First-principles data

InP in R-3m; PBE+D3(BJ); volume: 25.7 Å3/atom [expt.: InP (F-43m): volume = 25.41 Å³/atom (diffraction)]
Zr3Mo2N5 in #166; SCAN; volume: 11.2 Å3/atom